Computed values

lead cobalt tungstate (C2/m)
functional: HISS
remark: not the ground state
calculated width of the largest electronic gap close to E_F: 3.374 eV
calculated E_LUMO − E_HOMO: 3.374 eV
maximum atom-resolved spin moment: 2.733 μB

Ag2CuPSe4 (I-4)
functional: optB88-vdW
calculated width of the largest electronic gap close to E_F: 0.370 eV
calculated E_LUMO − E_HOMO: 0.370 eV

Zn5SSe3Te (R3m), substitutional bromine impurity at the sulfur site, 1 in 4
functional: DFT (LDA)
calculated width of the largest electronic gap close to E_F: 0.229 eV
calculated E_LUMO − E_HOMO: 0.000 eV

Ba2HfS4 (P21/m)
functional: DFT-HSE06
calculated width of the largest electronic gap close to E_F: 3.474 eV
calculated E_LUMO − E_HOMO: 3.474 eV

scheelite-type calcium molybdate (I41/a), substitutional copper impurity at the calcium site, 1 in 4
functional: DFT-r2SCAN
calculated width of the largest electronic gap close to E_F: 1.828 eV
calculated E_LUMO − E_HOMO: 1.074 eV
experiment: undoped CaMoO4 (tetragonal scheelite, I41/a): band gap 3.79 eV (powder, UV-vis diffuse reflectance)

HgZn4S2Te3 (Cm), substitutional antimony impurity at the zinc site (site 1 of 4), 1 in 12
functional: PBE0
calculated width of the largest electronic gap close to E_F: 0.738 eV
calculated E_LUMO − E_HOMO: 0.000 eV
total magnetic moment per cell: 1 μB
maximum atom-resolved spin moment: 0.292 μB

NaMgLaTeO6 (P21/m), substitutional vanadium impurity at the tellurium site, 1 in 4
functional: DFT-HSE06
calculated width of the largest electronic gap close to E_F: 2.572 eV
calculated E_LUMO − E_HOMO: 1.435 eV
total magnetic moment per cell: 1 μB
maximum atom-resolved spin moment: 0.578 μB

Ga3Al2PAs4 (Cm), substitutional tellurium impurity at the arsenic site (next to 1 Al and 3 Ga), 1 in 12
functional: DFT-PBEsol
calculated width of the largest electronic gap close to E_F: 1.002 eV
calculated E_LUMO − E_HOMO: 0.000 eV

LaOAt, sheet
functional: DFT-HSE06
calculated width of the largest electronic gap close to E_F: 4.393 eV
calculated E_LUMO − E_HOMO: 4.393 eV

Zn3Mo2O9 (P21/m), W substituting for Mo (site 1 of 2), 1 in 4
functional: DFT-HSE06
calculated width of the largest electronic gap close to E_F: 4.511 eV
calculated E_LUMO − E_HOMO: 4.511 eV

FrPbF3 (R3c)
functional: DFT-HSE06
calculated width of the largest electronic gap close to E_F: 4.397 eV
calculated E_LUMO − E_HOMO: 4.397 eV

Cs2LiMnO4 (Cmc21), substitutional chlorine impurity at the oxygen site (site 2 of 3), 1 in 16
functional: DFT-r2SCAN
calculated width of the largest electronic gap close to E_F: 1.694 eV
calculated E_LUMO − E_HOMO: 1.694 eV

TlIn4I5 (C2/m), substitutional lead impurity at the indium site (site 2 of 2), 1 in 12
functional: r²SCAN+rVV10
calculated width of the largest electronic gap close to E_F: 0.838 eV
calculated E_LUMO − E_HOMO: 0.000 eV

Eu2H3Cl (P-3m1), I substituting for Cl, 1 in 4
functional: HISS
calculated width of the largest electronic gap close to E_F: 1.911 eV
calculated E_LUMO − E_HOMO: 1.911 eV
total magnetic moment per cell: 56 μB
maximum atom-resolved spin moment: 6.826 μB

Cs2LaBiSe4 (P2/m), substitutional lead impurity at the bismuth site, 1 in 4
functional: DFT-HSE06
calculated width of the largest electronic gap close to E_F: 2.114 eV
calculated E_LUMO − E_HOMO: 0.000 eV

SnGe2Si13 (P-42m), neutral oxygen interstitial, 32-atom cell
functional: B1WC
calculated width of the largest electronic gap close to E_F: 1.113 eV
calculated E_LUMO − E_HOMO: 1.113 eV

Zn2SiO4 (I-42d), W substituting for Si, 1 in 4
functional: DFT-HSE06
calculated width of the largest electronic gap close to E_F: 3.604 eV
calculated E_LUMO − E_HOMO: 0.342 eV
total magnetic moment per cell: 2 μB
maximum atom-resolved spin moment: 0.925 μB
experiment: undoped Zn2SiO4 (willemite, R-3): band gap 5.4 eV

wurtz-stannite Cu2CdSiSe4
functional: r²SCAN0
calculated width of the largest electronic gap close to E_F: 2.488 eV
calculated E_LUMO − E_HOMO: 2.488 eV

double perovskite MgLa2GeO6
functional: DFT-HSE06
calculated width of the largest electronic gap close to E_F: 6.018 eV
calculated E_LUMO − E_HOMO: 6.018 eV

Ge2SnF8, neutral missing fluorine atom (site 1 of 3) in a sheet, 33-atom cell
functional: r²SCAN+rVV10
calculated width of the largest electronic gap close to E_F: 2.032 eV
calculated E_LUMO − E_HOMO: 1.197 eV

HfGeO4 (I41/a), Ru substituting for Hf, 12.5% Ru
functional: DFT-HSE06
calculated width of the largest electronic gap close to E_F: 2.393 eV
calculated E_LUMO − E_HOMO: 2.393 eV
total magnetic moment per cell: 2 μB

tantala (Pmmn), substitutional germanium impurity at the oxygen site (site 1 of 3), 10% Ge
functional: DFT-r2SCAN
remark: doubtful: the moment doesn't fit the electron count, so bands are partly filled on this k-mesh
calculated width of the largest electronic gap close to E_F: 0.251 eV
calculated E_LUMO − E_HOMO: 0.000 eV
experiment: undoped Ta2O5 (phase not stated): band gap 3.9 eV

BaPbHf2O6 (Amm2), neutral barium self-interstitial, 30-atom cell
functional: DFT (LDA)
calculated width of the largest electronic gap close to E_F: 1.017 eV
calculated E_LUMO − E_HOMO: 0.210 eV

HfSn3S4Se4 (P3m1), neutral missing selenium atom (site 1 of 4), 36-atom cell
functional: HSE06+D3(BJ)
calculated width of the largest electronic gap close to E_F: 0.943 eV
calculated E_LUMO − E_HOMO: 0.943 eV

CdZn3STe3 (Pmm2), neutral antisite sulfur on the tellurium sublattice (next to 1 Cd and 3 Zn), 32-atom cell
functional: DFT (LDA)
calculated width of the largest electronic gap close to E_F: 0.497 eV
calculated E_LUMO − E_HOMO: 0.497 eV

wolframite-type zinc molybdate
functional: TPSSh
calculated width of the largest electronic gap close to E_F: 3.079 eV
calculated E_LUMO − E_HOMO: 3.079 eV
experiment: band gap 3.22 eV (wolframite)

Rb2MgZnF6 (P4/mmm)
functional: GW (G₀W₀@HSE06)
calculated width of the largest electronic gap close to E_F: 10.19 eV
calculated E_LUMO − E_HOMO: 10.19 eV

FrAg2CuSe2 (C2/m), neutral missing francium atom, 24-atom cell
functional: DFT-PBEsol
calculated width of the largest electronic gap close to E_F: 1.824 eV
calculated E_LUMO − E_HOMO: 0.000 eV

wolframite-type iron(III) niobate, neutral hydrogen interstitial, 24-atom cell
functional: DFT-r2SCAN
calculated width of the largest electronic gap close to E_F: 1.082 eV
calculated E_LUMO − E_HOMO: 0.000 eV
experiment: undoped FeNbO4 (monoclinic, P2/c): optical gap 2.04 eV (powder, diffuse reflectance)

rhombohedral β-CuCNS, substitutional gallium impurity at the carbon site, 1 in 8
functional: DFT-r2SCAN
calculated width of the largest electronic gap close to E_F: 1.078 eV
calculated E_LUMO − E_HOMO: 0.070 eV
experiment: undoped CuCNS (beta, hexagonal (rhombohedral), R3m): band gap 3.6 eV (powder, UV-visible absorption)

HfS3 (P21/m)
functional: HSE06+D3(BJ)
calculated width of the largest electronic gap close to E_F: 1.962 eV
calculated E_LUMO − E_HOMO: 1.962 eV
experiment: optical gap 2.8 eV (ZrSe3 type, optical absorption)

Ge8S3Se3Te2 (Cm), substitutional gallium impurity at the germanium site (site 2 of 6), 1 in 16
functional: rVV10
calculated width of the largest electronic gap close to E_F: 0.505 eV
calculated E_LUMO − E_HOMO: 0.000 eV